{"formula": "bridgmanite (MgSiO3)", "sg": "Pnma", "xc": "rigid-ion Morse (force field)", "cell volume per atom [Å^3/atom]": 8.7, "measured": "volume = 8.12 Å³/atom (diffraction)"}
{"formula": "Ga2AlSc3N6", "sg": "C2/m, monoclinic", "xc": "PET-OMAD-S (machine-learned potential)", "cell volume per atom [Å^3/atom]": 10.1}
{"formula": "orthorhombic ZnSb", "sg": "Pbca", "xc": "PET-OMat-S (machine-learned potential)", "cell volume per atom [Å^3/atom]": 25.2, "measured": "volume = 24.41 Å³/atom (diffraction)"}
{"formula": "LaGa2", "sg": "P6/mmm", "xc": "DFT (PBE)", "cell volume per atom [Å^3/atom]": 24.3, "measured": "volume = 23.72 Å³/atom (293 K, diffraction)"}
{"formula": "antifluorite Li2O", "xc": "DFT (PBE)", "cell volume per atom [Å^3/atom]": 8.3, "measured": "volume = 8.18 Å³/atom (diffraction)"}
{"formula": "Na2GeO3", "sg": "Cmc21, orthorhombic", "xc": "AM05", "cell volume per atom [Å^3/atom]": 14.3, "measured": "volume = 13.83 Å³/atom (diffraction)"}
{"formula": "C11b PdZr2", "xc": "EAM (force field)", "cell volume per atom [Å^3/atom]": 21.0, "measured": "volume = 19.87 Å³/atom (diffraction)"}
{"formula": "MnP-type PdSi", "sg": "Pnma, orthorhombic", "xc": "DFT (PBE)", "cell volume per atom [Å^3/atom]": 15.1, "measured": "volume = 14.51 Å³/atom (diffraction)"}
{"formula": "Ge2Si", "sg": "Cmcm, orthorhombic", "xc": "PET-OMat-S (machine-learned potential)", "cell volume per atom [Å^3/atom]": 22.5}
{"formula": "Al8YK", "sg": "C2/m, monoclinic", "xc": "PET-OMat-S (machine-learned potential)", "cell volume per atom [Å^3/atom]": 21.5}
{"formula": "Ge3Sn4Si", "sg": "Cm", "xc": "GFN1-xTB (tight binding)", "cell volume per atom [Å^3/atom]": 29.2}
{"formula": "delafossite CuInO2", "sg": "R-3m", "xc": "DFT (PBEsol)", "cell volume per atom [Å^3/atom]": 13.6, "measured": "volume = 13.60 Å³/atom (diffraction)"}
{"formula": "Zr3Au2CuCs3N6", "sg": "C222, orthorhombic", "xc": "MACE-MPA-0 (machine-learned potential)", "cell volume per atom [Å^3/atom]": 21.7}
{"formula": "β-CuCl", "xc": "DFT (PBE)", "cell volume per atom [Å^3/atom]": 20.1, "measured": "volume = 21.25 Å³/atom (diffraction)"}
{"formula": "InAl5As6", "sg": "Cm, monoclinic", "xc": "PET-OMAD-S (machine-learned potential)", "cell volume per atom [Å^3/atom]": 23.7}
{"formula": "Sb4PO4Cl", "sg": "C2/m, monoclinic", "xc": "DFT (PBE)", "cell volume per atom [Å^3/atom]": 17.9}
{"formula": "W3V2", "sg": "C2/m, monoclinic", "xc": "PET-OMat-S (machine-learned potential)", "cell volume per atom [Å^3/atom]": 15.1}
{"formula": "MoWSe2S2", "sg": "P3m1, trigonal", "xc": "GFN1-xTB (tight binding)", "cell volume per atom [Å^3/atom]": 18.1}
{"formula": "SnRuPb2O6", "sg": "I4/m, tetragonal", "xc": "MACE-MPA-0 (machine-learned potential)", "cell volume per atom [Å^3/atom]": 13.3}
{"formula": "Ti2Te2P", "sg": "R-3m, rhombohedral", "xc": "DFT (LDA)", "cell volume per atom [Å^3/atom]": 20.4}
{"formula": "Pb2Si2GeC3", "sg": "Fmm2, orthorhombic", "xc": "DFT (PBEsol)", "cell volume per atom [Å^3/atom]": 16.6}
{"formula": "ilmenite-type NaNbO3", "sg": "R-3", "xc": "r²SCAN+D3(BJ)", "cell volume per atom [Å^3/atom]": 12.6, "measured": "volume = 12.83 Å³/atom (diffraction)"}
{"formula": "zinc-blende GaSb", "sg": "F-43m, cubic", "xc": "DFT (PBEsol)", "cell volume per atom [Å^3/atom]": 28.6}
{"formula": "AlB3P2As2", "sg": "R3m, rhombohedral", "xc": "PET-OMAD-S (machine-learned potential)", "cell volume per atom [Å^3/atom]": 14.6}
{"formula": "Al3As2Bi", "sg": "I-4m2, tetragonal", "xc": "DFT (PBEsol)", "cell volume per atom [Å^3/atom]": 25.6}
{"formula": "InAlO3", "sg": "R3c, rhombohedral", "xc": "PET-MAD-S 1.6 (machine-learned potential)", "cell volume per atom [Å^3/atom]": 10.2}
{"formula": "vacancy-ordered double perovskite SnRb2Br6", "xc": "DFT (PBEsol)", "cell volume per atom [Å^3/atom]": 33.3}
{"formula": "In2CTe", "sg": "Cm, monoclinic", "xc": "DFT (PBE)", "cell volume per atom [Å^3/atom]": 25.4}
{"formula": "Si2GeC", "sg": "P-4m2, tetragonal", "xc": "DFT (PBE)", "cell volume per atom [Å^3/atom]": 15.6}
{"formula": "Al5GaInPAs6", "sg": "Cm, monoclinic", "xc": "DFT (PBE)", "cell volume per atom [Å^3/atom]": 23.9}
{"formula": "Ni4HfAs2", "sg": "P42/mnm, tetragonal", "xc": "DFT (r2SCAN)", "cell volume per atom [Å^3/atom]": 13.0}
{"formula": "NbTaBiGe2Sb", "sg": "Imm2, orthorhombic", "xc": "PET-OMat-S (machine-learned potential)", "cell volume per atom [Å^3/atom]": 20.1}